Calculated properties

UAsSb (space group P4/nmm, tetragonal), scandium replacing uranium, substituted fraction x = 1/8 by PBEsol => unit-cell edge length a 4.077 angstrom, unit-cell parameter c 8.170 angstrom, average distance from the dopant site to its 9 nearest neighbors 3.029 angstrom, volume change per atom -0.643 %
InCuRhZr(110) surface (space group F-43m, cubic), 4.5 Å thick film by WC => theoretical electronic band gap 0.00 eV
AuNiSb (space group F-43m), Hg substituting for Au, 1 in 8 by rev-vdW-DF2 (remark: doubtful: it includes the strain energy of another functional's geometry) => substitution energy E_sub 0.26 eV
GaAl4PSb4 (space group Imm2), (100) surface, 6.4 Å film by HSE06 => average nearest-neighbor distance 2.536 angstrom, film thickness t from the outermost nuclear positions 4.919 angstrom, shortest interatomic distance 2.324 angstrom
Sr₂Si₂S₃O₃ (space group Fmmm, orthorhombic) by r2SCAN+D3(BJ) => electronic density of states near the Fermi level (within about 0.4 eV) 0.163 states/eV per atom
YCaTeSe (space group R3m, rhombohedral), neutral antisite yttrium on the tellurium sublattice, cell size N_atoms = 28 by r2SCAN => electronic density of states near the Fermi level (within about 0.4 eV) 0.469 states/eV per atom
CuSiO3 (space group Pmma), Nb substituting for Si, 12.5% Nb by r2SCAN (remark: not the ground state) => theoretical maximum bandgap in the neighbourhood of the Fermi energy 1.202 eV, theoretical electronic gap between occupied and empty levels 0.000 eV [experiment: undoped CuSiO3 (dehydrated dioptase, R-3): band gap = 3.52 eV (powder, 300 K, UV-VIS reflectance)]
ordered ZrIn₀.₅Al₀.₅(110) surface (space group P4/mmm, tetragonal), 6.5 Å thick film by HSE06 => vacuum work function 3.82 eV